Computed values

AuLaO2 (P6_3/mmc)
functional: HSE06
E_f: -2.26 eV/atom

Ga5Rh (I4/mcm)
functional: r²SCAN
shear modulus μ: 32 GPa
Young's modulus E: 87 GPa

Cd2Mg2TeSe3 (C2)
functional: DD-RSH-CAM with spin-orbit coupling
computed energy by which the lowest direct gap exceeds the band gap with the DD-RSH-CAM functional: 0.00 eV

CaPdSi (P21/c)
functional: r²SCAN
bulk elastic modulus: 67 GPa

AlGaN2 (P3m1)
functional: ensemble Monte Carlo (on r2SCAN's valleys corrected by HSE06)
average electron transit velocity for the first 50 nm traveled in a 100 kV/cm field: 1.89 10⁷ cm/s
drift velocity of electrons in an electric field of 100 kV/cm: 2.06 10⁷ cm/s

Sm2Sn2O7 (Fd-3m)
functional: r²SCAN
E_f: -2.83 eV/atom
experimental value: formation enthalpy -3059 kJ/mol (drop solution calorimetry with the oxides' enthalpies)

alpha-CaZn2P2O8, temperature: 50, grain: 3
functional: r²SCAN
lattice thermal conductivity along [001] at 50 K obtained by solving the BTE with r2SCAN force constants: 28.58 W/mK

RuBiO4 (P2_1/c)
functional: r²SCAN
average volume per atom: 12.6 Å³ per atom

CdP4 (P21/c)
functional: HSE06
computed band gap Eg: 0.95 eV
experimental value: band gap 1.15 eV (monoclinic, polycrystal, thermal gap from electrical measurements, resistivity and Hall constant)

Zn3MgSe4 (P-43m)
functional: r2SCAN+rVV10
calculated density: 4.77 g/cm3
decomposition energy ΔEd (compound minus competing phases): 20 meV per atom
crystal binding energy relative to isolated atoms: 3.18 eV/atom

GaTi3N (Cmcm)
functional: r2SCAN with the coupling to phonons
γ (r2SCAN, with SOC correction if any): 9.13 mJ/(mol K²)

Ag6SiO4(SO4) (I41/amd), (112) surface
functional: r²SCAN
surface energy: 0.57 J m⁻²

Cd2OTe (I-42d)
functional: LAK
E_f: -0.87 eV/atom

CaCu6Ge2 (P4/mmm)
functional: r²SCAN
shear modulus μ: 45 GPa
Young's modulus E: 119 GPa

ZnBeTe2 (I-42d), temperature: 600, bands: hse06, carriers: electrons, doping: 19
functional: strained cells' stresses (r2SCAN+rVV10)
longitudinal elastic constant supplied to AMSET: 100 GPa

Na2GeSe3 (P21/c)
functional: phonons at Γ and the response to a field (r2SCAN)
εs (AMSET input): 9.3
effective polar optical phonon energy ħω_po: 19 meV

Os2Ba3LiO9 (P6_3/mmc), (11-20)-oriented surface
functional: r²SCAN
work function φ: 4.44 eV

NbCu3Te2Se2 (Cmm2)
functional: HSE06 with spin-orbit coupling
fraction of the CBM spin texture along a single axis (HSE06): 97 %
conduction-band-edge spin splitting calculated with HSE06: 0.000 meV
Eg (HSE06+SOC): 1.57 eV
uniaxial share of the spin texture around the valence band maximum, calculated with HSE06: 76 %
valence-band-edge spin splitting calculated with HSE06: 8 meV
HSE06 linear spin-splitting constant α_VBM: 0.28 eV Å

thoreaulite (Ta2SnO6)
functional: HSE06
net magnetization: 0.00 Bohr magnetons per atom

Ga2Mg2TeS4 (P-3m1)
functional: Boltzmann equation in r2SCAN+rVV10
remark: without scattering by electrons; metallic, and in good metals electrons carry most of the heat; the lattice part leaves out scattering by electrons, so may be too high
r2SCAN+rVV10 anisotropy ratio (max/min) of the lattice thermal conductivity at 300 K: 7.4
κ_lat along the lowest-conductivity axis (T = 300 K, BTE, r²SCAN): 1.10 W/mK
κl,avg (300 K, phonon BTE, r2SCAN): 5.76 W/mK

Ga2S3 (Imm2)
functional: HSE06
average volume per atom: 22.3 Å³ per atom
experimental value: Ga2S3 (Cc): volume 21.34 Å³/atom (294 K, diffraction)

Gd2SrO4 (Pnma)
functional: r2SCAN, with HSE06's ε∞
static εr: 22.5

P4S3 (Pnma)
functional: r2SCAN+D4
remark: with a line 95% as strong at 405 cm⁻¹
position of the strongest IR band: 424 cm^-1

SiTeS (P21/c)
functional: r2SCAN+rVV10
lattice contribution to the thermal conductivity at 300 K, maximized over direction (Boltzmann equation, r2SCAN functional): 3.23 W/mK

InGeTe (R-3m)
functional: HSE06
E_f: -0.27 eV/atom

CoLaGe (P4/nmm)
functional: r²SCAN
chroma in the L*a*b* color space: 4
CIELAB L*: 71.5
colour coordinate a*: 4
b* component in CIE L*a*b* color space: -1
minimum plasma frequency over polarization directions: 1.19 eV
ωp,mid/ωp,max (principal values): 0.88

CdAg2SiTe2Se2 (C2), (10-1)-oriented surface
functional: r2SCAN+rVV10
surface energy: 0.42 J m⁻²

Sn2Cd2As3P (C2)
functional: r2SCAN+rVV10
net magnetization: 0.00 Bohr magnetons per atom

Ti6Si2B (P-62m), (20-21) surface
functional: r²SCAN
surface energy: 2.43 J m⁻²

shandite-type Sn2Rh3S2
functional: r2SCAN+rVV10
average volume per atom: 17.5 Å³ per atom

PdNi7Ge8 (P-1), (20-1)-oriented surface, spin-paired calculation
functional: r²SCAN
work function φ: 4.77 eV

Bi3SbTe6 (P2_1/m)
functional: HSE06, with r2SCAN's spin-orbit correction
computed energy gap of the photodiode's absorbing layer: 0.60 eV